{"formula": "CsLaP4O12", "sg": "P21", "xc": "optB86b-vdW", "cell length a [Å]": 7.242, "lattice parameter b [Å]": 9.318, "unit-cell parameter c [Å]": 8.838, "angle β between lattice vectors a and c [deg]": 99.39}
{"formula": "monazite europium orthophosphate", "xc": "vdW-DF2", "cell length a [Å]": 6.570, "lattice parameter b [Å]": 7.078, "unit-cell parameter c [Å]": 8.275, "angle β between lattice vectors a and c [deg]": 126.44, "observed": "b = 6.862 Å (diffraction, on the paper's own axes)"}
{"formula": "Ruddlesden-Popper Ba2ZrS4", "xc": "HSE06", "cell length a [Å]": 4.972, "unit-cell parameter c [Å]": 15.750, "observed": "a = 4.854, c = 15.911 Å (single crystal, 100 K, single-crystal X-ray diffraction)"}
{"formula": "demicheleite-(Br) (bismuth thiobromide)", "sg": "Pnma, No. 62", "xc": "PBE", "remark": "it relaxed far from the starting structure", "cell length a [Å]": 8.181, "lattice parameter b [Å]": 4.067, "unit-cell parameter c [Å]": 11.574, "observed": "a = 8.02, b = 4.01, c = 9.7 Å (diffraction, on the paper's own axes)"}
{"formula": "perovskite potassium trifluoromagnesate", "sg": "Pm-3m, No. 221", "xc": "r2SCANh", "cell length a [Å]": 3.971, "observed": "a = 3.973 Å (perovskite, cubic or pseudocubic perovskite cell)"}
{"formula": "B1 strontium monoselenide", "xc": "rev-vdW-DF2", "cell length a [Å]": 6.244, "observed": "a = 6.246 Å (rock salt)"}
{"formula": "WB4", "sg": "P63/mmc", "xc": "PBE0", "cell length a [Å]": 2.941, "unit-cell parameter c [Å]": 10.926}
{"formula": "iron trigallide", "sg": "P42/mnm, No. 136", "xc": "r2SCAN+rVV10", "cell length a [Å]": 6.168, "unit-cell parameter c [Å]": 6.465, "observed": "a = 6.263, c = 6.555 Å (tetragonal FeGa3 type, powder, X-ray diffraction)"}
{"formula": "NaBa2Cu3S5", "sg": "C2/m, No. 12", "xc": "vdW-DF-cx", "cell length a [Å]": 16.343, "lattice parameter b [Å]": 5.497, "unit-cell parameter c [Å]": 10.261, "angle β between lattice vectors a and c [deg]": 98.49}
{"formula": "cubic boron nitride", "xc": "r2SCAN-L", "cell length a [Å]": 3.619, "observed": "a = 3.615 Å (zinc blende, high-pressure form)"}
{"formula": "ScAlO3 perovskite", "sg": "Pnma", "xc": "r2SCAN", "cell length a [Å]": 5.223, "lattice parameter b [Å]": 7.211, "unit-cell parameter c [Å]": 4.928, "observed": "a = 5.231, b = 7.2, c = 4.936 Å (293 K, diffraction, on the paper's own axes)"}
{"formula": "CePt", "sg": "Cmcm, No. 63", "xc": "AM05", "cell length a [Å]": 3.789, "lattice parameter b [Å]": 10.921, "unit-cell parameter c [Å]": 4.344, "observed": "a = 3.884, b = 10.845, c = 4.516 Å (diffraction, on the paper's own axes)"}
{"formula": "Na2ZnSn2S6", "sg": "Fdd2", "xc": "RPBE", "cell length a [Å]": 13.322, "lattice parameter b [Å]": 24.623, "unit-cell parameter c [Å]": 7.621, "observed": "a = 12.951, b = 23.58, c = 7.285 Å (293 K, diffraction, on the paper's own axes)"}
{"formula": "Hf2InC MAX phase", "sg": "P63/mmc", "xc": "optB86b-vdW", "cell length a [Å]": 3.307, "unit-cell parameter c [Å]": 14.751, "observed": "a = 3.304 Å (powder, X-ray diffraction)"}
{"formula": "scheelite-type hafnium germanate", "xc": "revPBE+D3", "cell length a [Å]": 4.882, "unit-cell parameter c [Å]": 10.567, "observed": "a = 4.862, c = 10.497 Å"}
{"formula": "full-Heusler Ru2TiGe", "xc": "r2SCAN+D3", "cell length a [Å]": 6.012, "observed": "a = 6.034 Å (polycrystal, 300 K, powder X-ray diffraction)"}
{"formula": "blue bronze K3Mo10O30", "xc": "vdW-DF3-opt2", "cell length a [Å]": 18.245, "lattice parameter b [Å]": 7.557, "unit-cell parameter c [Å]": 9.900, "angle β between lattice vectors a and c [deg]": 117.80}
{"formula": "wurtzite cadmium(II) selenide", "sg": "P63mc, No. 186", "xc": "r2SCAN", "cell length a [Å]": 4.342, "unit-cell parameter c [Å]": 7.076, "observed": "a = 6.05 Å"}
{"formula": "HfAu3", "sg": "Pmmn, No. 59", "xc": "optB86b-vdW", "cell length a [Å]": 4.813, "lattice parameter b [Å]": 6.056, "unit-cell parameter c [Å]": 4.913}
{"formula": "face-centered cubic iridium", "xc": "HSEsol", "cell length a [Å]": 3.802, "observed": "a = 3.839 Å (293 K)"}
{"formula": "Zr2Co", "sg": "I4/mcm", "xc": "vdW-DF-cx", "cell length a [Å]": 6.263, "unit-cell parameter c [Å]": 5.424, "observed": "a = 6.367, c = 5.513 Å (CuAl2 type)"}
{"formula": "rutile zinc(II) fluoride", "xc": "revPBE", "cell length a [Å]": 4.875, "unit-cell parameter c [Å]": 3.196, "observed": "a = 4.715, c = 3.131 Å"}
{"formula": "sodium monoxide", "sg": "Fm-3m, No. 225", "xc": "MS2", "cell length a [Å]": 5.491, "observed": "a = 5.55 Å (295 K)"}
{"formula": "tetragonal iron hemiboride", "sg": "I4/mcm, No. 140", "xc": "r2SCAN", "cell length a [Å]": 5.093, "unit-cell parameter c [Å]": 4.237, "observed": "a = 5.078 Å (CuAl2 type)"}
{"formula": "BiMn2O5", "sg": "Pbam", "xc": "r2SCAN+D3", "cell length a [Å]": 7.494, "lattice parameter b [Å]": 8.540, "unit-cell parameter c [Å]": 5.721, "observed": "a = 7.53, b = 8.528, c = 5.754 Å (orthorhombic Pbam, phase P1 (magnetic ground state), 10 K, synchrotron powder XRD, on the paper's own axes)"}
{"formula": "Gd2O3", "sg": "Ia-3", "xc": "BLYP", "cell length a [Å]": 10.966, "observed": "a = 10.813 Å"}
{"formula": "europium", "sg": "Im-3m, No. 229", "xc": "PBE", "cell length a [Å]": 4.384}
{"formula": "disodium trititanate", "sg": "P21/m, No. 11", "xc": "PBE", "cell length a [Å]": 8.652, "lattice parameter b [Å]": 3.812, "unit-cell parameter c [Å]": 9.237, "angle β between lattice vectors a and c [deg]": 101.69}
{"formula": "Sc2Al", "sg": "P63/mmc, No. 194", "xc": "PBE0", "cell length a [Å]": 4.888, "unit-cell parameter c [Å]": 6.153, "observed": "a = 4.888, c = 6.166 Å (Ni2In type, powder, X-ray diffraction)"}
{"formula": "fluorite thorium(IV) oxide", "xc": "PBE", "cell length a [Å]": 5.616, "observed": "a = 5.595 Å (thorianite, fluorite type)"}
{"formula": "Bi7O5F11", "sg": "C2, No. 5", "xc": "HSEsol", "cell length a [Å]": 13.429, "lattice parameter b [Å]": 5.511, "unit-cell parameter c [Å]": 9.089, "angle β between lattice vectors a and c [deg]": 95.75, "observed": "a = 13.524, b = 5.529, c = 9.189 Å (293 K, powder X-ray diffraction, on the paper's own axes)"}
{"formula": "D022 tantalum trialuminide", "sg": "I4/mmm, No. 139", "xc": "r2SCAN", "cell length a [Å]": 3.833, "unit-cell parameter c [Å]": 8.494, "observed": "a = 3.842, c = 8.553 Å (diffraction)"}